Simulation summary

compound	space group	system	expt.	theory	remark	result
KSnAs	P6_3mc	-	optical gap 0.65 eV (from a Tauc plot for an indirect gap, at an unstated temperature, by diffuse reflectance)	HSE06@PBE	-	computed Eg 0.78 eV
MoSeTe	-	free-standing 2D crystal, +0.75% uniaxial strain in its plane, at right angles to a shortest lattice vector	-	PET-OMat-S (machine-learned potential)	-	lowest zone-center optical phonon frequency (negative if imaginary) 132.4 cm^-1
Hf4TiSe10	-	free-standing 2D crystal	-	LDA	doubtful	vacuum work function 5.46 eV
TlBiSSe	C2/m	-	-	AM05	-	formation energy per atom -0.46 eV atom⁻¹
FeMg3S8	R-3	-	-	PBEsol	-	volume per atom 16.8 Å3/atom
CoCu2Sn	P4/mmm	-	-	PBE	-	formation energy per atom 0.08 eV atom⁻¹
palladium (Pd)	-	-2% biaxial strain in the (110) plane	unstrained Pd (Fm-3m): volume 14.71 Å³/atom (diffraction)	PET-OMAD-S (machine-learned potential)	-	volume per atom 14.4 Å3/atom
Ga2AlAs3	P3m1	-	-	MACE-MPA-0 (machine-learned potential)	-	volume per atom 23.6 Å3/atom
ZnSn2GeO4	Cm	at 4 GPa	-	SCAN	-	electron effective mass m* 1.53 m_e
SnPdS2	Imma	-	-	PBE	-	computed Eg 0.00 eV
Ba4CaV5O15	P4/m	-	-	PBE+U	-	volume per atom 12.6 Å3/atom
RbLiTi4O8	F-43m	-	-	PBE	-	ρ_calc 3.914 g/cc; average nearest-neighbor distance ⟨dNN⟩ 2.064 Å; a-axis length 8.875 Å; mean distance d_avg of the 4 nearest atoms from the Rb site 2.334 Å
CdZnMo2O8	P2	+1.6% biaxial strain in the (100) plane	-	PBEsol	-	volume per atom 11.8 Å3/atom
rock-salt InP	Fm-3m	-	-	RPBE	-	average DOS within approximately ±0.2 eV of the Fermi level 0.563 states/eV per atom; mean carrier speed at the Fermi energy 6.917 10⁵ m/s
Ni3Si5Bi	P3m1	-	-	SevenNet-0 (machine-learned potential)	-	elastic tensor component C11 143.5 GPa; elastic tensor component C12 100.1 GPa; elastic tensor component C13 76.12 GPa; elastic tensor component C33 128.1 GPa; elastic tensor component C44 0.88 GPa
Ce3ZrO8	C2/m	at 20 GPa	-	PBEsol	without LO-TO splitting	highest-frequency Γ mode without LO–TO splitting 639 cm^-1
YLuAl2O6	I-42m	-	-	PBE	-	a-axis length 5.224 Å; c lattice constant 7.425 Å; ρ_calc 6.782 g/cc; average nearest-neighbor distance ⟨dNN⟩ 1.967 Å; shortest Al nearest-neighbour distance 1.856 Å; d_max from Al to its first coordination shell 1.907 Å
CdHgSe2	P-4m2	-	-	PET-OMat-S (machine-learned potential)	-	elastic tensor component C44 20.93 GPa; ν (Hill average) 0.350; vL (polycrystal) 3.081 km s⁻¹; polycrystalline transverse sound velocity 1.480 km s⁻¹; Debye temperature derived from elastic moduli 158.8 K
europium titanium oxide (EuTiO3)	Pm-3m	at 3 GPa	-	PBEsol	doubtful	average DOS within approximately ±0.2 eV of the Fermi level 0.731 states/eV per atom; spin polarization around the Fermi energy 74.00 %
Ce2SbO2	I4/mmm	-	volume 22.05 Å³/atom (diffraction)	PBEsol	-	volume per atom 19.5 Å3/atom
HfNb3Si4	Pm	-	-	PBE	-	volume per atom 15.9 Å3/atom
Li3W4O12	Im-3m	-	-	PBEsol	without LO-TO splitting	highest-frequency Γ mode without LO–TO splitting 884 cm^-1
Na2Li2OI2	I4/mmm	-	-	PBEsol+D3	-	volume per atom 21.0 Å3/atom
Al2SeS	P-6m2	-	-	LDA	-	elastic tensor component C13 10.36 GPa; elastic tensor component C33 36.82 GPa; elastic tensor component C44 8.07 GPa; ν (Hill average) 0.256